DFT results

With HSE06, we obtain for Ag₄CuCl₅ (R3m, No. 160) (biaxial ε∥ = +2.4%, (0001) plane) a calculated band gap of 2.11 eV.
Calculations on NpIr₂Si₂ (P4/nmm, No. 129) with HSE06 (remark: not the ground state) yield a calculated band gap of 0.00 eV.
With MS-PBEl, we obtain for FeSi₅ (I4/mcm, No. 140) (-3% (001) biaxial strain, out-of-plane dimension fixed) a calculated band gap of 0.00 eV.
Experimentally, Ba3Sc2Cu2O5S2 (I4/mmm) has a band gap of 3.27 eV (powder, diffuse reflectance). Calculations on Ba₃Sc₂Cu₂O₅S₂ (I4/mmm, No. 139) with vdW-DF3-opt2 yield a calculated band gap of 1.68 eV.
Calculations on BaAu₂SiS₃Se (C2, No. 5) (C2 ordered phase, 50% dissimilar pairs) with PBE0 yield a calculated band gap of 2.40 eV.
With vdW-DF2, we obtain for Co₄Rh (I4/m, No. 87) a calculated band gap of 0.00 eV.
With LDA, we obtain for Cd₂HgS₂Te (Cm, No. 8) (2 GPa) a calculated band gap of 0.19 eV.
With LDA, we obtain for Ag₂ZnSnS₃Te (Cm, No. 8) (Cm ordered phase, 67% dissimilar pairs) a calculated band gap of 0.00 eV.
With rev-vdW-DF2, we obtain for AuCu3-type YSn₃ (Pm3̄m, No. 221) a calculated band gap of 0.00 eV.
With LDA (VWN), we obtain for AgPbSeF (P4/nmm, No. 129) a calculated band gap of 1.06 eV.
With r2SCAN+D3(BJ), we obtain for TiSnPtSe₆ (P3m1, No. 156) ([11̄00] axis strained uniaxially by +2%) a calculated band gap of 0.00 eV.
With MS-PBEl, we obtain for Pt₂S₂SeTe (Cm, No. 8) a calculated band gap of 0.00 eV.
Calculations on Zr₂SnSSe₅ (Cm, No. 8) with M06-HF yield a calculated band gap of 4.98 eV.
With r²SCAN, we obtain for Sr₂Pd₃AgBi₄ (P4̄m2, No. 115) a calculated band gap of 0.00 eV.
Calculations on PbZn₂SnS₄ (Pmmm, No. 47) (keeping the PbCd₂SnS₄ lattice) with HSE06 yield a calculated band gap of 0.00 eV.
With HSE06, we obtain for BaRuGa₆ (P4/mmm, No. 123) a calculated band gap of 0.00 eV.
As measured, unstrained VO2 (phase not stated) has a band gap of 0.67 eV (semiconducting state, below transition). With r²SCAN, we obtain for VO₂ (I4₁/a, No. 88) (keeping the NbO₂ lattice) a calculated band gap of 0.40 eV.
With MS-B86bl, we obtain for IrCo2PtAl4 (R-3m) a calculated band gap of 0.00 eV.
Calculations on NbMo2Pt2Si6 (Cm) with HSE06 yield a calculated band gap of 0.00 eV.
Calculations on double perovskite La₂NiPtO₆ (moments aligned ferromagnetically) with r²SCAN yield a calculated band gap of 1.62 eV.
Calculations on KAgC2 (P42/mmc) with r²SCAN yield a calculated band gap of 2.52 eV.
Calculations on KMg₄PAs₂ (P4/mmm, No. 123) (1 GPa) with LDA yield a calculated band gap of 1.06 eV.
With HSE12s, we obtain for ScInSi₂O₇ (Imma, No. 74) (-3% (001) biaxial strain, out-of-plane dimension fixed) a calculated band gap of 5.35 eV.
In the lab, ZrO2 (Fm-3m) shows a band gap of 5.8 eV (cubic fluorite, indirect). Calculations on cubic ZrO₂ with HSE12 yield a calculated band gap of 5.55 eV.